* orthorhombic Ti₆C₄Sb [Cmcm]: r2SCAN volume 12.5 Å³ per atom
* orthorhombic Na₂PdSe₂ [Immm]: r2SCAN volume 22.3 Å³ per atom
* monoclinic Cs₂Ce₂VSe₆ [C2/m]: r2SCAN+rVV10 volume 33.0 Å³ per atom
* Cs3Bi3USe8 [R-3m]: r2SCAN+rVV10 volume 35.3 Å³ per atom
* tetragonal Ti₅GaAl₄ [P4/mmm]: r2SCAN volume 15.9 Å³ per atom
* triclinic Li₃V(PO₄)₂ [P1̄]: r2SCAN+U volume 9.6 Å³ per atom
* triclinic MgAl₂Te₂Se₂ [P1]: r2SCAN+rVV10 volume 28.7 Å³ per atom
* Sc4InSbN2 [P-6m2]: r2SCAN volume 17.0 Å³ per atom
* orthorhombic AlVF₅ [Immm]: r2SCAN+U volume 11.9 Å³ per atom
* orthorhombic Y₁₃Sc₃ [Amm2]: r2SCAN volume 32.0 Å³ per atom
* orthorhombic Er₃Ir₃Ga₈ [Immm]: r2SCAN volume 17.6 Å³ per atom
* tetragonal V₂Pd₉Ag [P4/mmm]: r2SCAN volume 14.8 Å³ per atom
* trigonal Rh₂AgB [P3̄m1]: r2SCAN volume 13.2 Å³ per atom
* trigonal AcFeTeO₆ [P3̄1c]: r2SCAN+U volume 14.2 Å³ per atom
* triclinic CsPuHCl₆ [P1]: r2SCAN+rVV10 volume 31.0 Å³ per atom
* KEuCu2F8 [I422]: r2SCAN volume 13.9 Å³ per atom
* orthorhombic Cs₂Co₂PtSe₄ [Fmmm]: r2SCAN+rVV10 volume 26.8 Å³ per atom
* CaMnFeC2 [I-4m2]: r2SCAN volume 12.0 Å³ per atom
* triclinic C₁₁H₉F₂NO₂ [P1̄]: r2SCAN+rVV10 volume 9.3 Å³ per atom
* tetragonal LiTl₂AgS₄ [I4̄]: r2SCAN+rVV10 volume 24.3 Å³ per atom
* hexagonal Ca₆FeN₅ [P6₃/mcm]: r2SCAN volume 17.0 Å³ per atom
* SrPd2 [P63/mmc]: r2SCAN volume 20.3 Å³ per atom [measured: SrPd2 (Fd-3m): volume 19.77 Å³/atom (diffraction)]
* InAlSb2 [I-42d]: r2SCAN+rVV10 volume 31.7 Å³ per atom
* Zr6AuC4 [Cmcm]: r2SCAN volume 15.4 Å³ per atom